Simulation summary

crystal; symmetry; system; functional; result; observed
Co2N; Pnnm; +1.6% biaxial strain in the (001) plane; DFT-r2SCAN; "lattice constant a 4.269 Å; lattice constant b 4.626 Å; lattice constant c 2.746 Å; density 8.075 g/cm³; mean distance to the nearest neighbour 1.881 Å; shortest distance from Co to its first shell of neighbours 1.881 Å"; "Co2N (Pnnm): a = 4.606 Å (X-ray powder photographs, on the paper's own axes); unstrained Co2N (Pnnm): density 7.66 g/cm³ (X-ray density)"
CdGaSbS; R3m; -; DFT-HSE06; "lattice constant a 4.267 Å; lattice constant c 20.76 Å; density 5.113 g/cm³; mean distance to the nearest neighbour 2.479 Å; shortest distance from Ga to its first shell of neighbours 2.337 Å; longest distance from Ga to its first shell of neighbours 2.620 Å"; -
akimotoite (MgSiO3); -; -; DFT-r2SCAN; "lattice constant a 4.730 Å; lattice constant c 13.53 Å; density 3.813 g/cm³; mean distance to the nearest neighbour 1.810 Å; mean distance from Si to its 6 nearest neighbours 1.797 Å"; a = 4.72, c = 13.52 Å (ilmenite), density 3.81 g/cm³ (ilmenite)
RuAl2; I4/mmm; +2.25% uniaxial strain along [001]; DFT-r2SCAN; "lattice constant a 3.104 Å; lattice constant c 8.631 Å; density 6.192 g/cm³; mean distance to the nearest neighbour 2.581 Å; shortest distance from Al to its first shell of neighbours 2.581 Å; longest distance from Al to its first shell of neighbours 3.104 Å"; unstrained RuAl2 (Fddd): density 6.206 g/cm³ (X-ray)